Calculated properties

compound & space group & method & cell volume per atom [A^3/atom] & observed \\
\hline
titanium(II) telluride & No. 129 & r²SCAN+D3(BJ) & 22 & TiTe (P63/mmc): volume 20.34 Å³/atom (diffraction) \\
NiB & Pnma & optPBE-vdW & 8 & NiB (Cmcm): volume 8.02 Å³/atom (diffraction) \\
CuSr₂Si₂O₇ & No. 113 & PBEsol & 14 & - \\
Ni₄ZrHf₃Ge₄ & No. 6 & PBEsol & 15 & - \\